At the PBEsol level, Co2CuW (#156) shows a crystallographic density Dx of 12.37 g/cm^3, an avg. NN distance rNN of 2.480 Å, an a of 2.620 Å, a c-axis lattice parameter of 8.246 Å and a ⟨d⟩ from the W site to its 12 NNs of 2.635 Å.
According to r2SCAN, GeSiTi2 (#187) (-1.6% biaxial strain parallel to (0001)) (remark: doubtful) has a density of electronic states g(E) within roughly 0.2 eV on either side of the Fermi level of 0.349 states/eV per atom.
Experimentally, HgTe (F-43m) has a volume of 33.70 Å³/atom (diffraction). At the PBEsol level, NaCl-type HgTe shows an average volume per atom of 27.1 A^3/atom.
According to r²SCAN+D3(BJ), HgPbSeTe (#186) (+2.4% biaxial strain parallel to (0001)) has a calculated Eg^dir of 0.558 eV.
According to PBE, N7Ti6Zr (#166) has an a of 3.040 Å, a c-axis lattice parameter of 52.16 Å, a crystallographic density Dx of 5.684 g/cm^3, an avg. NN distance rNN of 2.139 Å, a shortest Zr nearest-neighbour distance of 2.255 Å and a d_max from Zr to its first coordination shell of 2.255 Å.
In experiments on HgI2 (P42/nmc), the Poisson's ratio is 0.328 (tetragonal, 293 K, Hill average from single-crystal constants, ultrasonic pulse). At the r²SCAN+D3(BJ) level, alpha-HgI2 (P42/nmc) shows an elastic tensor component C13 of 10.57 GPa, an elastic tensor component C33 of 14.79 GPa, an elastic tensor component C44 of 6.25 GPa and a VRH Poisson's ratio of 0.327.
Experiment gives Nb (Im-3m) a C44 of 29 GPa (bcc), a Poisson's ratio of 0.397 (bcc, 298 K), a longitudinal speed of sound of 4.92 km/s (polycrystal, 293 K), a transverse speed of sound of 2090 m/s, or 2.09 km/s and a Debye temperature of 276 K (bcc, calorimetric). At the LDA level, Nb (Im-3m) shows an elastic tensor component C44 of 14.90 GPa, a VRH Poisson's ratio of 0.432, a longitudinal wave velocity of the polycrystalline aggregate of 5.124 km s⁻¹, an aggregate shear-wave velocity VS of 1.769 km s⁻¹ and a Debye temperature from elastic constants of 232.0 K.
At the PBEsol level, MoO6W (#103) shows a formation energy of -2.11 eV atom⁻¹.
According to PBE, HfO4Ti (#119) (-0.75% biaxial strain parallel to (001)) has an average volume per atom of 12.9 A^3/atom.
According to revTPSS, AlN4ScY2 (#111) has a hole conductivity effective mass (directional harmonic mean) of 1.335 m_0.
At the LDA level, AlNi (#166) (same cell size and shape as AlCu) shows a density of electronic states g(E) within roughly 0.2 eV on either side of the Fermi level of 0.464 states/eV per atom, a Fermi velocity averaged over the Fermi surface of 5.685 10⁵ m/s and a highest spin magnetic moment among all atomic sites of 0.000 μB.
At the PBEsol level, Pb2ZrTiO6 (I4/m) (-0.8% biaxial strain in the (001) plane) shows an average volume per atom of 12.9 A^3/atom.
At the PBE level, CoPtPdZn (Pmm2) shows a formation energy of -0.24 eV atom⁻¹.
Experiment gives unstrained LiBr (rock salt, Fm-3m) a band gap of 7.6 eV (mostly low-temperature values). At the GW (G0W0 from PBE) level, wurtzite LiBr (P63mc) (-1.5% uniaxial strain along [1-100]) shows a calculated Eg^dir of 7.386 eV.
At the WC level, Br3La3Sc (#221) shows a density of electronic states g(E) within roughly 0.2 eV on either side of the Fermi level of 1.358 states/eV per atom.
According to GFN1-xTB (tight binding), SiGe (Cm) (-1% biaxial strain in the (010) plane) has an average volume per atom of 22.8 A^3/atom.
According to PET-OMat-S (machine-learned potential), LaCrGe3 (P63/mmc) (+3% biaxial strain in the (11-20) plane) has a ΔE vs. the undeformed cell of 16.95 meV per atom and a ⟨σ∥⟩ (tension positive) of 4.481 GPa.
At the r2SCAN level, Ba2LaO6Sb (#148) (-2% biaxial strain parallel to (0001)) shows an average volume per atom of 15.9 A^3/atom.
At the LDA level, Cd3Mg4S4Se3 (#160) (+2.4% biaxial strain parallel to (11-20)) shows a calculated E_gap of 1.00 eV.
Experimentally, AlSb (F-43m) has a volume of 28.86 Å³/atom (diffraction). At the PBEsol level, wurtzite AlSb (P63mc) shows an average volume per atom of 29.1 A^3/atom.
At the RPBE level, Fe2Ni (#225) shows a density of electronic states g(E) within roughly 0.2 eV on either side of the Fermi level of 1.078 states/eV per atom, a Fermi velocity averaged over the Fermi surface of 2.678 10⁵ m/s, a spin polarization P close to the Fermi level of -77.24 % and a highest spin magnetic moment among all atomic sites of 2.923 μB.
At the r2SCAN level, Pb4C3Ge (Amm2) shows an a of 3.873 Å, a b lattice parameter of 7.984 Å, a c-axis lattice parameter of 11.35 Å, a crystallographic density Dx of 8.871 g/cm^3, an avg. NN distance rNN of 2.367 Å and a shortest C nearest-neighbour distance of 2.291 Å.
According to PBE, Al2LaO6Y (#155) (-1% biaxial strain parallel to (0001)) has an effective mass of electrons of 1.24 m_0.
At the PET-OMAD-S (machine-learned potential) level, Bi2GeS2Te2 (#119) (at 2 GPa) shows an average volume per atom of 26.1 A^3/atom.
According to PBEsol, fct FePt ((001) in-plane biaxial strain of +1.5%, no out-of-plane cell relaxation) has a lowest zone-center optical phonon frequency (negative if imaginary) of 158.6 cm⁻¹.
According to PBEsol, GeNiPdSi (#99) (-0.8% biaxial strain parallel to (100)) has a density of electronic states g(E) within roughly 0.2 eV on either side of the Fermi level of 0.294 states/eV per atom, a ΔE vs. the undeformed cell of 0.535 meV per atom and a ⟨σ∥⟩ (tension positive) of -0.863 GPa.
At the PBE level, Sn2GePb (Pm) shows a ⟨d⟩ from the Pb site to its 4 NNs of 2.894 Å.
According to PBE, a 2D form of BN (biaxial in-plane strain ε = +2%) has an avg. NN distance rNN of 1.479 Å, a thickness excluding van der Waals radii of 0.000 Å, a shortest N nearest-neighbour distance of 1.479 Å and a d_max from N to its first coordination shell of 1.479 Å.
At the HSE06@PBE level, Ge2O8SiSn (#71) (uniaxial strain ∥ [001]: +4.5%) shows a calculated E_gap of 3.69 eV.
At the LDA level, Pt2RuTe6 (#12) (remark: doubtful: it includes the strain energy of another functional's geometry) shows a formation energy of -0.31 eV atom⁻¹.
At the PBEsol level, B2 AgMg (#221) (-0.75% biaxial strain parallel to (111)) (remark: without LO-TO splitting) shows a maximum zone-center phonon frequency (no LO-TO splitting) of 217 cm⁻¹.
At the RPBE level, HgMg3S2Se2 (#35) shows a calculated Eg^dir of 1.536 eV.